HSE06 run on Cu2Ga2Se3S (C2, #5) finished: calculated energy band gap = 1.55 eV [experiment: CuGaS0.5Se1.5 (alloy, I-42d): band gap = 1.87 eV (experimental value quoted from Samanta)]
LDA run on Ag2HgGeS2Te2 (C2, #5), uniaxial [010] strain of -4.5%, laterally clamped finished: calculated energy band gap = 0.31 eV
HISS+SOC run on CdZn3Se3Te (Pmm2, #25), uniaxial [010] strain of -1.2% finished: calculated energy band gap = 1.91 eV
evGW@r2SCAN run on AlIn3Si2S2 (C2, #5) finished: calculated energy band gap = 1.79 eV
HSEsol run on Ca2SF2 (P-3m1, #164) finished: calculated energy band gap = 4.67 eV
HSE06 run on SrCaSc4O8 (F-43m, #216), +0.75% equibiaxial strain in (110) finished: calculated energy band gap = 5.41 eV
HSE06 run on La2InSn3Al4 (Amm2, #38) finished: calculated energy band gap = 0.00 eV
PBEsol run on Hf3TaN3 (R3m) finished: calculated energy band gap = 0.00 eV
PBEsol run on MgWRh2 (P4/mmm), +4.5% biaxial strain in the (100) plane finished: calculated energy band gap = 0.00 eV
r²SCAN run on ferroelectric LiNbO3, uniaxial [0001] strain of -1.2% finished: calculated energy band gap = 4.01 eV [experiment: unstrained LiNbO3 (trigonal, R3c): band gap = 4.0 eV]
HISS run on LiAgGa2S4 (I-42m, #121) finished: calculated energy band gap = 3.18 eV
r2SCAN+rVV10 run on ZnIn4As4Se (R3m, #160) finished: calculated energy band gap = 0.17 eV
evGW0@r2SCAN run on GaCl2I (C2/m, #12) finished: calculated energy band gap = 5.94 eV
MS2 run on K2CdZnP2 (P-6m2, #187) finished: calculated energy band gap = 0.47 eV
HSE06 run on InGa3Al3P7 (R3m, #160), in the InGa3Al3As7 lattice finished: calculated energy band gap = 1.54 eV
HSE12s run on HgInPTe (R3m, #160), (10-10)-plane biaxial strain: +3%, cell clamped out of plane (remark: doubtful: the gap is so narrow that the bands may be crossed or inverted) finished: calculated energy band gap = 0.04 eV
HSE06 run on InGaAlP3 (P3m1, #156), +1.5% equibiaxial strain in (0001) finished: calculated energy band gap = 1.85 eV
HSE12s run on IrPdCuGa (F-43m, #216) finished: calculated energy band gap = 0.00 eV
DSH run on CaTiN2 (P4/nmm, #129) finished: calculated energy band gap = 2.47 eV
r2SCAN50 run on Ga3AlP2As2 (P3m1), +2.4% uniaxial strain along [1-100], other dimensions held finished: calculated energy band gap = 3.84 eV
SCAN+rVV10 run on Al2BAs3 (I-4m2, #119), +0.75% equibiaxial strain in (001) finished: calculated energy band gap = 1.06 eV
HSE06 run on CaPtWO6 (P312, #149) finished: calculated energy band gap = 3.61 eV
HSE06 run on FeRuRhGe (F-43m) finished: calculated energy band gap = 0.00 eV
TPSS run on SrCaAu2P2 (P-3m1, #164) finished: calculated energy band gap = 0.00 eV
HSE06 run on Zr2Al (Amm2, #38) finished: calculated energy band gap = 0.00 eV [experiment: Zr2Al (phase not stated): band gap = 0 eV (metallic, no gap)]
PBEsol run on LiLa2AuO2Te2 (P-4m2, #115), (001)-plane biaxial strain: +1.5%, cell clamped out of plane finished: calculated energy band gap = 1.26 eV
PBEsol run on La3YC8 (Immm, #71) finished: calculated energy band gap = 0.00 eV
r²SCAN run on D019 TiAl3 finished: calculated energy band gap = 0.00 eV [experiment: TiAl3 (phase not stated): band gap = 0 eV (metallic, no gap)]
DSH run on MgB2C2 (Pnnm) finished: calculated energy band gap = 2.38 eV
B3LYP run on HfSn3SSe7 (P3m1, #156), -1.2% equibiaxial strain in (0001) finished: calculated energy band gap = 1.44 eV
MS0 run on Li2CdThTe4 (P2/m, #10) finished: calculated energy band gap = 0.93 eV
HSE06 run on KLa2NbO6 (C2/m, #12), (001)-plane biaxial strain: +2%, cell clamped out of plane finished: calculated energy band gap = 5.29 eV